Formula  Space group  Case  Theory  Remark  Result  lab value
AlTaW  P-6m2  -  r²SCAN  -  energy of formation 0.19 eV per atom  -
ReSSe  P-6m2  -  r²SCAN  -  density of states within about 0.2 eV of the Fermi level 0.830 states/eV per atom  -
CoFe2O6V  P-1  -  PBE+U  -  lattice constant a 5.145 Å; lattice constant b 5.229 Å; lattice constant c 7.599 Å  -
Sn2W  P6222  -  r²SCAN  -  theoretical band gap 0.18 eV  -
Cu5NiO8  R-3m  -  PBE  -  density 5.834 g/cm³; mean distance to the nearest neighbour 1.939 Å; lattice constant a 5.858 Å; lattice constant c 14.49 Å; mean distance from the Cu site to its first shell of neighbours 1.997 Å  -
half-Heusler TiCoSb  F-43m  -1.2% biaxial strain in the (111) plane  PBE  without LO-TO splitting  top optical phonon 261 cm⁻¹  unstrained TiCoSb (half-Heusler, F-43m): highest zone-centre phonon 264 cm⁻¹ (300 K, Raman spectroscopy)
lacunar spinel V4GaSe8  F-43m  -  SCAN  -  net moment 0.39 μB per atom  V4GaSe8 (rhombohedral lacunar spinel, R3m): saturation moment per atom 0.06462 μB (single crystal, in a saturating field, SQUID magnetometry)
Cd5S4Se  Cm  +1% biaxial strain in the (010) plane  r²SCAN  -  volume 26.4 Å³ per atom  -
I4NaSc  -  2D sheet  RPBE  -  electron affinity 4.48 eV  -
AgAl4Cu  P4/mmm  -  LDA  -  density of states within about 0.2 eV of the Fermi level 0.311 states/eV per atom  -
MnNi5PtRu  Immm  -  PBEsol  -  density of states within about 0.4 eV of the Fermi level 1.253 states/eV per atom; spin polarisation near the Fermi level -9.80 %; largest spin moment on one atom 3.403 μB  -
Ag3Cl4Cu  R-3m  -  r²SCAN  doubtful  hole mass (harmonic mean over directions) 2.025 m_e  -
Cl7Ga4  R-3m  -  HSE06@PBE  -  theoretical band gap 3.98 eV  -
CdMgS2  R3m  +2% biaxial strain in the (0001) plane, other dimensions held  RPBE  -  theoretical band gap 1.88 eV  -
Nb5CN4  R-3m  -  r²SCAN+D3(BJ)  -  volume 10.7 Å³ per atom  -
Co5PtSi3  Amm2  -  PBEsol  -  energy of formation -0.39 eV per atom  -